First-principles data

hexagonal BaTiO3 (P63/mmc) (-2% uniaxial strain along [0001]) was studied in DFT-PBE, where its a-axis length equals 5.789 Å, its cell parameter along the c axis equals 13.77 Å, its theoretical density equals 5.814 g/cc, its mean distance to the closest neighbouring atom equals 2.141 Å, its shortest O nearest-neighbour distance equals 1.958 Å and its longest O bond length in the first coordination shell equals 2.006 Å. Experiment gives unstrained BaTiO3 (6-layer polytype, P63/mmc) a = 5.722 Å (single crystal). Experiment gives unstrained BaTiO3 (hexagonal, P63/mmc) a density of 5.806 g/cm³.

CsK₂Cr₂F₉ (P6̄2c, no. 190) was studied in PBE+U, where its a-axis length equals 6.162 Å and its cell parameter along the c axis equals 14.92 Å.

AgCrVO₄ (Cmcm, no. 63) was studied in PBE+U, where its a-axis length equals 5.835 Å, its b equals 9.019 Å and its cell parameter along the c axis equals 6.944 Å.

Within DFT-PBE, ZnBi₂O₆ (Pmn2₁, no. 31) (ε_[010] = -2.4%, uniaxial) is found to have an a-axis length of 7.996 Å, a b of 5.708 Å, a cell parameter along the c axis of 5.476 Å, a theoretical density of 7.698 g/cc, a mean distance to the closest neighbouring atom of 2.110 Å and a shortest Bi nearest-neighbour distance of 2.106 Å.

Within DFT-PBEsol, Mn₂ZnAl (P4/mmm, no. 123) is found to have an a-axis length of 2.711 Å, a cell parameter along the c axis of 6.947 Å, a theoretical density of 6.579 g/cc, a mean distance to the closest neighbouring atom of 2.586 Å, a shortest Mn nearest-neighbour distance of 2.586 Å and a longest Mn bond length in the first coordination shell of 2.711 Å.

HfZr₄O₁₀ (I4/m, no. 87) was studied in DFT-PBEsol, where its a-axis length equals 7.997 Å, its cell parameter along the c axis equals 5.058 Å, its theoretical density equals 7.222 g/cc, its mean distance to the closest neighbouring atom equals 2.183 Å, its shortest O nearest-neighbour distance equals 2.178 Å and its longest O bond length in the first coordination shell equals 2.195 Å.

FeCo₆ (R3̄m, no. 166) (biaxial ε∥ = +0.75%, (0001) plane) was studied in DFT-PBEsol, where its a-axis length equals 2.476 Å, its cell parameter along the c axis equals 42.06 Å, its theoretical density equals 9.133 g/cc, its mean distance to the closest neighbouring atom equals 2.448 Å, its shortest Fe nearest-neighbour distance equals 2.476 Å and its longest Fe bond length in the first coordination shell equals 2.490 Å.

Within DFT-PBE, Fe2Co3PdNi2 (Pmm2) is found to have an a-axis length of 3.617 Å, a b of 3.645 Å, a cell parameter along the c axis of 7.111 Å, a theoretical density of 9.072 g/cc and a mean distance to the closest neighbouring atom of 2.501 Å.